DFT results

Q: What does DFT-LDA give for phosphorus replacing arsenic (P_As) in trigonal GaAlNAs (P3m1) (1 in every 9 substituted)?
A: The electronic density of states near the Fermi level (within about 0.4 eV) is 0.139 states/eV per atom.

In the lab, In2O3 (Pbcn) shows a = 7.929, b = 5.482, c = 5.59 Å (powder, on the paper's own axes). In the lab, In2O3 (cubic, Tl2O3 type, Ia-3) shows a density of 7.143 g/cm³.
Q: What does r2SCAN meta-GGA give for Rh2O3(II)-type In2O3?
A: The lattice constant a is 7.991 Å, the unit-cell edge length b is 5.527 Å, the c-axis length is 5.622 Å, the crystal density is 7.427 g cm⁻³, the average nearest-neighbor distance ⟨dNN⟩ is 2.146 Å and the mean nearest-neighbour (NN) distance of indium for a coordination number of 6 is 2.202 Å.

Task: estimate the DFT (PBEsol) result for monoclinic InAlPAs (Pm).
Answer: lattice constant a 7.074 Å, unit-cell edge length b 4.083 Å, c-axis length 7.075 Å, crystal density 4.268 g cm⁻³, average nearest-neighbor distance ⟨dNN⟩ 2.441 Å and conventional-cell β 109.4 degrees

Task: estimate the PBE+D3 result for a sheet of gamma-GaSe (R3m) (1 layer).
Answer: harmonic mean of the directional hole effective masses 3.345 m₀

Task: estimate the DFT (PBEsol) result for tetragonal NbCoNiSi2 (I-4m2).
Answer: net magnetic moment μ 0.06 Bohr magnetons per atom

In the lab, undoped BN (zincblende, F-43m) shows a band gap of 6.4 eV (300 K, indirect).
Task: estimate the DFT (PBE) result for a neutral nitrogen vacancy (V_N) in c-BN (supercell of 32 atoms).
Answer: computed max. energy gap near EF 3.456 eV and computed HOMO-LUMO energy gap ΔEHL 0.000 eV

Task: estimate the r²SCAN+D3(BJ) result for a neutral tantalum vacancy (V_Ta) in trigonal TaWSe4 (P-3m1) (36-atom supercell, referenced to the pure elements).
Answer: E_f 4.60 eV

Q: What does DFT (PBE) give for the orthorhombic TaVP2 (010) surface (Imm2) (d_slab = 8.2 Å)?
A: The electronic density of states near the Fermi level (within about 0.2 eV) is 0.682 states/eV per atom.

Q: What does optB86b-vdW give for a 2D sheet of CoCl2?
A: The EA is 6.23 eV.

Task: estimate the r2SCAN meta-GGA result for a neutral C vacancy in Zr3CN (R3c) (30-atom cell).
Answer: mean outward NN displacement Δr around the defect 0.054 Å and maximum displacement of a host atom from its unrelaxed position 0.091 Å

Task: estimate the r2SCAN meta-GGA result for gallium replacing tin (Ga_Sn) in stannite-type Cu2ZnSnS4 (1 in every 4 substituted).
Answer: lattice constant a 5.361 Å, c-axis length 10.84 Å, ⟨d⟩ from the doped site to its 4 NNs 2.304 Å and relative change in volume per atom -1.652 %

Q: What does DFT (PBE) give for the tetragonal Ni5Li4Ga (110) surface (P4/m) (d_slab = 4.4 Å)?
A: The average nearest-neighbor distance ⟨dNN⟩ is 2.409 Å, the film thickness (nucleus to nucleus) is 3.632 Å and the shortest interatomic distance is 2.342 Å.

Q: What does DFT (PBEsol) give for bromine replacing sulfur (Br_S) in trigonal W2SSeTe2 (P3m1) (1 in every 4 substituted)?
A: The computed max. energy gap near EF is 0.378 eV and the computed HOMO-LUMO energy gap ΔEHL is 0.000 eV.

Experiment gives CaGa2S4 (orthorhombic, Fddd) a band gap of 4.2 eV.
Task: estimate the DFT (PBEsol) result for orthorhombic CaGa2S4 (Cccm).
Answer: computed max. energy gap near EF 2.439 eV and computed HOMO-LUMO energy gap ΔEHL 2.439 eV

Q: What does DFT (PBEsol) give for trigonal YScInN3 (P3m1)?
A: The average high-frequency dielectric constant is 9.520.

Task: estimate the PBE+D3(BJ) result for the monoclinic GeSiO4 (100) surface (P21) (d_slab = 4.4 Å).
Answer: EA 4.02 eV